| Compound | Symmetry | Case | Theory | Average volume per atom [Å³/atom] | experimental value |
|---|---|---|---|---|---|
| VTaP2 | C2, #5 | (001) in-plane biaxial strain of -0.5% | GGA-PBEsol | 14.3 | - |
| KLaC2O6 | Cm | - | AM05 | 13.6 | - |
| SnNiCuPd | F-43m, #216 | - | PET-OMat-S (machine-learned potential) | 14.8 | - |
| NiPtGe | Pm, #6 | (010) in-plane biaxial strain of -1.6% | GGA-PBE | 14.3 | - |
| Au2In2O3Se3 | C2, #5 | - | GGA-PBEsol | 18.5 | - |
| Sc3InN4 | R-3m | +2.4% uniaxial strain along [0001] | PET-OMat-S (machine-learned potential) | 12.1 | - |
| V2TiWO8 | Cmmm, #65 | - | LDA | 10.0 | - |
| Sn2LaBaO6 | R32, #155 | at 3 gigapascals | GGA-PBE | 14.8 | - |
| SnSi6C7 | R3m, #160 | (11-20) in-plane biaxial strain of -1% | MACE-MPA-0 (machine-learned potential) | 11.1 | - |
| Sn2Ge3Si3 | Cm, #8 | +1% [100] uniaxial strain | GGA-PBEsol | 24.4 | - |
| Sc4C3 | R-3m | - | PET-OMat-S (machine-learned potential) | 16.1 | - |
| ZnCdSeTe | Pmm2, #25 | (001) in-plane biaxial strain of +2% | Stillinger-Weber (force field) | 28.5 | - |
| hexagonal close-packed Rh | - | at 6 gigapascals | rSCAN | 13.6 | Rh (Fm-3m) at ambient pressure: volume 13.75 Å³/atom (diffraction) |
| ZrHfO4 | P-4m2, #115 | -1% [001] uniaxial strain | AM05 | 10.9 | - |
| FeTl2F4 | P4_122, #91 | - | PBE+U | 20.2 | - |
| rock-salt HfC | Fm-3m, #225 | - | GGA-PBE | 12.5 | - |
| ScGaN2 | R-3m | +3% uniaxial strain along [11-20] | SevenNet-l3i5 (machine-learned potential) | 10.8 | - |
| Si2GeO6 | C222, #21 | (100) in-plane biaxial strain of -1% | SevenNet-0 (machine-learned potential) | 14.7 | - |
| Hg2SeS | P-4m2, #115 | - | Stillinger-Weber (force field) | 26.6 | - |
| 51R-SiC | - | (0001) in-plane biaxial strain of -1% | Tersoff (force field) | 9.9 | unstrained SiC (51-layer polytype, R3m): volume 10.34 Å³/atom (diffraction) |
| FeMn3P4 | Pm, #6 | - | SevenNet-l3i5 (machine-learned potential) | 11.8 | - |
| ZrHfSi2O8 | I-4m2, #119 | - | PET-OMat-S (machine-learned potential) | 11.1 | - |
| GaIn2Sb3 | Cc, #9 | (010) in-plane biaxial strain of +0.5% | r²SCAN | 33.2 | - |
| rock-salt TiN | - | (001) in-plane biaxial strain of +2% | RPBE | 10.1 | unstrained TiN (Fm-3m): volume 9.49 Å³/atom (diffraction) |